compound; symmetry; case; theory; result; measured
S2Sc3; R-3m; -; r2SCAN; volume per atom 19.6 A^3/atom; -
BiO3Sc; P21/c; -; PBEsol; volume per atom 13.7 A^3/atom; BiO3Sc (C2): volume 13.73 Å³/atom (diffraction)
vanadium dioxide(100); P-1; thickness t = 4.6 Å; PBEsol; surface energy σ 1.12 J/m^2; -
copper indium sulfide(100); Pnma; thickness t = 12.8 Å; SOGGA; calculated band gap 0.81 eV; bulk CuInS2 (chalcopyrite, I-42d): band gap 1.53 eV